SnBr2 (Pnma) by HSE -> calculated direct band gap 3.29 eV [measured: band gap 3.4 eV]
Li2PO2N (Cmc21) by HSE -> calculated direct band gap 7.60 eV, density 2.64 g/cc, formation energy with respect to competing phases -7 meV atom⁻¹
Ba2FeH6 (#225) by HSE -> calculated direct band gap 3.48 eV
LiNi2FeO4 (I4/mmm) by r2SCAN+rVV10 -> calculated direct band gap 1.58 eV
CsSnF3 (Cmcm) by HSE -> calculated direct band gap 3.41 eV
TlMgVO4 (#173) by HSE -> calculated direct band gap 5.04 eV
Th(TeO3)2 (P21/c) by PBE0 -> calculated direct band gap 5.89 eV, calculated band gap with SOC 5.79 eV, density 6.55 g/cc [measured: Th(TeO3)2 (cubic): density 5.95 g/cm³ (X-ray density, powder X-ray diffraction)]
BeB2O4 (#33) by HSE -> calculated direct band gap 10.49 eV, density 3.22 g/cc, formation energy with respect to competing phases 10 meV atom⁻¹
K3Fe4S6 (C2/m) by r²SCAN -> calculated direct band gap 1.02 eV
LiSr2Mg2N3 (#194) by GGA-PBE -> calculated direct band gap 1.29 eV
Mg2ScO2(BO3) (#6) by HSE -> calculated direct band gap 4.43 eV
RbK4As2 (#166) by HSE -> calculated direct band gap 0.41 eV
RbBr (P63/mmc) by HSE -> calculated direct band gap 5.21 eV [measured: RbBr (Fm-3m): band gap 7.5 eV (at an uncertain temperature)]
HP-clinoenstatite MgSiO3 by r2SCAN0 -> calculated direct band gap 8.20 eV, density 3.36 g/cc [measured: MgSiO3 (enstatite, Pbca): band gap 8.8 eV (300 K, normal-incidence specular reflectance), density 3.18 g/cm³]
LiReO4 (#63) by r2SCAN+rVV10 -> calculated direct band gap 4.39 eV
Ra2MgTeO6 (#225) by HSE -> calculated direct band gap 3.57 eV